| Formula | Space group | System | Functional | Result | expt. |
|---|---|---|---|---|---|
| NbRu2Al | Fm-3m | Ag substituting for Al, 1 in 8 | PBEsol | DOS within ~0.4 eV of EF 0.386 states/eV per atom | - |
| SrS2 | #15 | neutral sulfur interstitial, 24-site supercell | ωB97X | computed maximum gap around the Fermi energy 7.130 eV; computed occupied-unoccupied gap 7.130 eV | SrS2 (C2/c): band gap 2.47 eV (nanostructure, diffuse reflectance) |